DFT results

crystal & symmetry & case & theory & remark & result & lab value \\
\hline
Fe3GaN & Cmcm & - & hybrid DFT (HSE06) & doubtful & heat of formation -0.01 eV per atom & - \\
cubic AlLaO$_{3}$ & Pm-3m & - & PBEsol+D3(BJ) & - & calculated VBM–CBM gap 3.45 eV & AlLaO3 (R-3c): band gap 5.6 eV (single crystal, optical measurement) \\
Al$_{4}$AsGaSb$_{4}$ & Imm2 & at 4 GPa & DFT-PBEsol & - & effective mass of electrons 0.13 m_e & - \\
Al$_{7}$Ti & Fm-3m & +2% biaxial strain in the (001) plane & DFT (r2SCAN) & - & average volume per atom 16.2 Å³ per atom & - \\
Ge2Bi2S5 & - & sheet, on the lattice of Ge2Bi2Se5 & TASK & - & effective mass of electrons 0.18 m_e & - \\
As$_{2}$Ga$_{3}$P & I-4m2 & - & DFT-PBEsol & - & heat of formation -0.34 eV per atom & - \\
Nb$_{2}$Se$_{6}$Sr & P-31m & - & M06-SX & - & strong-absorption onset (α = 10 μm⁻¹) 1.634 eV; reflectivity R(λ = 589 nm) 45.22 %; index of refraction at 589 nm 3.790; Im(ñ) at 589 nm 2.174; index of refraction at 193 nm 1.624; Im(ñ) at 193 nm 1.489 & - \\
SrMnSb2 & P4/nmm & - & PBEsol+SOC & - & net spin moment 0.00 μB per atom & - \\
FeInY & C2/m & - & vdW-DF-cx & - & average DOS within approximately ±0.2 eV of the Fermi level 0.832 states/eV per atom; spin polarization near E$_{F}$ -19.61 %; maximum spin magnetic moment on a single atom 1.806 Bohr magnetons & - \\
Ba5SrLa2In8 & I4/mmm & - & DFT (LDA) & - & average DOS within approximately ±0.4 eV of the Fermi level 0.771 states/eV per atom & - \\
Pb3MgSe4 & R-3m & -0.75% uniaxial strain along [1-100] & DFT-PBEsol & - & total energy per atom referenced to zero strain 0.281 meV atom⁻¹; uniaxial stress (tension positive) -0.435 GPa & - \\
BiTa$_{5}$ & Cmmm & - & DFT (r2SCAN) & - & average volume per atom 18.9 Å³ per atom & - \\
AlBiO$_{3}$ & C2/m & - & DFT-PBEsol & - & average volume per atom 12.1 Å³ per atom & - \\
ZnWO4 & P2/c & +2% biaxial strain in the (010) plane, other dimensions held & DFT (r2SCAN) & - & effective mass of electrons 1.59 m_e & - \\
ScTe & P6$_{3}$/mmc & +1% biaxial strain in the (0001) plane & DFT (r2SCAN) & - & average DOS within approximately ±0.2 eV of the Fermi level 0.600 states/eV per atom; total energy per atom referenced to zero strain 1.358 meV atom⁻¹; mean biaxial stress (tension positive) 0.865 GPa & - \\
VTaNbN3 & P3m1 & at 6 GPa & SevenNet-l3i5 (machine-learned potential) & - & average volume per atom 10.0 Å³ per atom & - \\
Co4NiAg3 & R-3m & - & EAM (force field) & - & minimum optical phonon frequency ω$_{min}$ at the Γ point (imaginary modes negative) 67.50 cm⁻¹ & - \\
Mg$_{3}$S$_{4}$Ta & Cmmm & - & hybrid DFT (HSE06) & - & calculated VBM–CBM gap 0.00 eV & - \\
CrPdSe$_{4}$ & P2/m & spins alternating (100) planes & hybrid DFT (HSE06) & - & maximum spin magnetic moment on a single atom 3.089 Bohr magnetons & - \\
Al$_{2}$Cu$_{2}$Ni & I4/mmm & - & MS-PBEl & - & average DOS within approximately ±0.2 eV of the Fermi level 0.298 states/eV per atom & - \\
wurtzite-stannite CdCu$_{2}$GeS$_{4}$ & - & +1.6% uniaxial strain along [001] & GLLB-SC & - & reciprocal of the direction-averaged inverse hole effective mass 0.495 m_e & - \\
Au3Ga3Se4Te2 & - & sheet, on the lattice of In3Ga3Se4Te2 & DFT-PBEsol & doubtful & work function φ 5.41 eV & - \\
O$_{7}$Ru$_{2}$Y$_{2}$ pyrochlore & - & - & PBEsol+DMFT & - & highest long-lived on-site d-electron moment in the paramagnetic (PM) phase 1.684 Bohr magnetons; max. d-shell μ$_{inst}$ 2.080 Bohr magnetons & - \\
AlCo$_{4}$Mn$_{2}$Si & R-3m & - & hybrid DFT (HSE06) & - & net spin moment 1.59 μB per atom & - \\